Calculated properties

| Crystal | Space group | Case | Method | Remark | Result | expt. |
|---|---|---|---|---|---|---|
| NaGe2 | P-3m1 | on the lattice of SrGe2 | PBE | - | average nearest-neighbor distance 2.787 Å; ⟨d⟩ from the Na site to its 6 NNs 3.232 Å | - |
| triclinic CaCuV₄O₁₂ | P-1 | under biaxial strain of -0.75% in the (001) plane | PBE | - | atomic volume 13.8 Å³ per atom | - |
| tetragonal Be₃ZnO₄ | I-42m | under biaxial strain of +0.5% in the (001) plane | PBEsol | - | strain perpendicular to the (001) plane -0.579 % | - |
| trigonal InGa₂Al₃N₆ | P3m1 | - | PET-OMat-S (machine-learned potential) | - | atomic volume 11.9 Å³ per atom | - |
| beta-brass (ZnCu) | - | - | PW91 | - | DOS near EF (about ±0.2 eV) 0.244 states/eV per atom; mean Fermi velocity ⟨vF⟩ 13.06 10⁵ m/s; VRH shear modulus G 40.92 GPa; Hill-averaged Young's modulus 110.0 GPa | shear modulus 36.9 GPa (298 K, Hill average of single-crystal elastic constants, ultrasonic); ZnCu (bcc): Young's modulus 98.067 GPa (polycrystal) |
| wurtzite zinc oxide | - | uniaxially strained by -2% along [11-20] | WC | - | calculated E_gap 0.55 eV | unstrained ZnO (P63mc): band gap 3.44 eV |
| monoclinic Tb₂Co₃Si₅ | C2/c | - | PBE | - | cell parameter a 10.78 Å; lattice constant b 11.44 Å; lattice constant c 5.513 Å; conventional-cell β 118.7 ° | a = 10.743, b = 11.435, c = 5.497 Å (diffraction, on the paper's own axes) |
| SrCaSn2O6 | P4/mmm | - | MACE-MPA-0 (machine-learned potential) | - | VRH shear modulus G 82.60 GPa; Hill-averaged Young's modulus 208.4 GPa; C11 279.7 GPa; C12 79.65 GPa; C13 77.46 GPa; C33 282.8 GPa | - |
| wurtzite gallium nitride | - | - | PBE | without LO-TO splitting | highest phonon wavenumber at q = 0 (without LO–TO splitting) 677 cm⁻¹ | highest zone-centre phonon 692 cm⁻¹ (300 K, inelastic x-ray scattering) |
| monoclinic GeSi₃O₈ | P2/m | - | SevenNet-l3i5 (machine-learned potential) | - | enthalpy of formation -2.34 eV atom⁻¹ | - |
| monoclinic W₂MoS₃Se₃ | Cm | under biaxial strain of +1.5% in the (001) plane | GFN1-xTB (tight binding) | - | strain energy per atom 4.978 meV per atom; half-trace of the in-plane stress tensor (compression negative) 2.881 GPa | - |
| alpha-germanium telluride | - | - | GLLB-SC | - | calculated E_gap 0.73 eV | optical gap 0.8 eV (crystalline, approximate absorption edge, probably Burstein-shifted above the true gap) |
| monoclinic Ta₃NbO₁₀ | Pm | uniaxially strained by +1.5% along [001] | HSE06@PBE | - | calculated E_gap 3.76 eV | - |
| InTe | Fm-3m | - | PBE+D3 | - | DOS near EF (about ±0.2 eV) 0.480 states/eV per atom | - |
| trigonal In₂Ga₂SSe₃ | P3m1 | uniaxially strained by -1% along [11-20] | HSE06 | doubtful: it includes the strain energy of another functional's geometry | strain energy per atom 1.618 meV per atom | - |
| monoclinic GeSi₂N₄ | Pm | +3% equibiaxial strain in (001), other strain components zero | PBEsol | - | hole conductivity effective mass (directional harmonic mean) 1.105 m0; strain energy per atom 30.47 meV per atom; half-trace of the in-plane stress tensor (compression negative) 14.07 GPa | - |
| orthorhombic Ag₆ZnSi | Pmm2 | under biaxial strain of +1.5% in the (001) plane | PET-OMat-S (machine-learned potential) | - | strain energy per atom 2.331 meV per atom; half-trace of the in-plane stress tensor (compression negative) 1.383 GPa | - |
| cubic BaZrO3 | Pm-3m | - | GW (G0W0@PBE) | - | calculated E_gap 4.51 eV | band gap 5.3 eV (cubic perovskite) |
| Ta | Im-3m | at 12 GPa | EAM (force field) | - | atomic volume 17.1 Å³ per atom | Ta (Im-3m) at ambient pressure: volume 18.01 Å³/atom (diffraction) |
| layered lithium cobalt oxide | R-3m | under biaxial strain of -1.5% in the (11-20) plane | GW (G0W0@PBE) | - | calculated minimum direct energy gap 2.048 eV | - |
| monoclinic RuNiGeSi | P2₁ | uniaxially strained by -0.5% along [010] | PBEsol | - | maximum first-shell Si–neighbour separation r_max 2.982 Å; mean strain normal to the load axis 0.183 % | - |
| SrTiO3 | P4mm | - | HSE06 | - | calculated E_gap 3.36 eV | SrTiO3 (perovskite, Pm-3m): band gap 3.25 eV (indirect) |
| orthorhombic InGa₂P₃ | Imm2 | under biaxial strain of -1% in the (001) plane | GFN1-xTB (tight binding) | - | strain energy per atom 1.511 meV per atom; half-trace of the in-plane stress tensor (compression negative) -1.054 GPa | - |
| orthorhombic RuNbO₄ | Cmmm | - | PET-OMat-S (machine-learned potential) | - | compression modulus 215 GPa | - |